Calculated properties

| compound | symmetry | method | volume per atom [Å³ per atom] | experiment |
|---|---|---|---|---|
| brannerite UTi₂O₆ | - | MACE-MPA-0 (machine-learned potential) | 12.8 | volume 12.45 Å³/atom (diffraction) |
| Na₂CdSiS₄ | No. 121 | HSEsol | 20.3 | - |
| CuAgZn₄Al₂Se₈ | No. 8 | hybrid DFT (HSE06) | 23.4 | - |
| Nb2Mo8CuPtAl4 | Cm | DFT-PBEsol | 15.1 | - |
| Cd₂ZnSe₃ | No. 157 | r²SCAN+D4 | 26.4 | - |
| Fr₃KCl₄ | No. 65 | LAK | 41.3 | - |
| Cd₆MgMnS₄Se₄ | No. 10 | vdW-DF2 | 23.5 | - |
| Mg3HfTi2N6 | C2/m | PET-OMAD-S+D3(BJ) (machine-learned potential) | 9.9 | - |